DFT results

* Ni12In3Sn (space group P4/mmm): r²SCAN+rVV10 cell volume per atom 12.5 Å³/atom
* MoV3O8 (space group P2/m): DFT-PBEsol cell volume per atom 10.0 Å³/atom
* AgPt₂Fe (space group P4/mmm, No. 123): SevenNet-0 (machine-learned potential) cell volume per atom 15.1 Å³/atom
* Sc₄AsSe₄ (space group C2/m, No. 12): DFT (r2SCAN) cell volume per atom 22.5 Å³/atom
* tetragonal dichromium boride, +2% axial strain in the [001] direction: WC cell volume per atom 9.3 Å³/atom [lab value: unstrained Cr2B (I4/mcm): volume = 9.67 Å³/atom (diffraction)]
* SnPbSeTe (space group Pmm2, No. 25): SOGGA cell volume per atom 29.3 Å³/atom
* SnAu₃ (space group Fm3̄m, No. 225): N12-SX cell volume per atom 19.0 Å³/atom
* TaZrW2C4 (space group P2/m): DFT-PBEsol cell volume per atom 10.9 Å³/atom